Computed values

15R-SiC, uniaxially strained by +0.8% along [11̄00] / PET-OMAD-S (machine-learned potential) / volume 10 Å³/atom; vs observed: unstrained SiC (P3m1): volume = 10.35 Å³/atom (diffraction)